Calculated properties

At the HSE03 level, tetragonal RbClF (I4/mmm) shows a calculated electronic band gap of 4.47 eV.
At the r2SCAN-L level, tetragonal Ca$_{2}$Sr$_{2}$Sb$_{2}$S (I4/mmm) shows a mean atomic volume of 32.6 Å³ per atom.
According to SevenNet-l3i5 (machine-learned potential), monoclinic SnAu$_{2}$Ba$_{2}$ (C2/m) has a mean atomic volume of 32.2 Å³ per atom.
At the DFT (r2SCAN) level, rhombohedral CrMgF$_{6}$ (R$\bar{3}$) shows a mean atomic volume of 12.0 Å³ per atom. As measured, CrMgF6 (R-3) has a volume of 12.29 Å³/atom (diffraction).
At the DD-RSH-CAM level, monoclinic rubidium bisulfide (P2$_{1}$/m) shows a calculated smallest valence-to-conduction band gap at the same k-point of 5.922 eV.
At the DFT (PBEsol) level, tetragonal BiY$_{2}$O$_{2}$ (I4/mmm) (+4.5% axial strain in the [100] direction) (remark: without LO-TO splitting) shows a highest-frequency Γ mode without LO–TO splitting of 528 cm-1.
At the DD-r2SCANH level, orthorhombic TiHfAl$_{4}$O$_{10}$ (Amm2) shows a calculated electronic band gap of 6.27 eV.
At the LAK level, Hf2NiGa3 (R-3m) shows a mean atomic volume of 16.3 Å³ per atom.
At the GAM level, orthorhombic SnSi$_{2}$C$_{3}$ (Imm2) shows a heat of formation of 0.33 eV per atom.
At the rev-vdW-DF2 level, trigonal Sn$_{2}$CdSe$_{2}$Te (P3m1) shows a calculated electronic band gap of 0.00 eV.
According to HISS, rhombohedral AgZn (R$\bar{3}$m) (in the AuAg lattice) has a calculated electronic band gap of 0.00 eV. Experimentally, unstrained AgZn (phase not stated) has a band gap of 0 eV (metallic, no gap).
According to PET-OMat-S (machine-learned potential), YFe2P2 (I4/mmm) has a heat of formation of -1.03 eV per atom.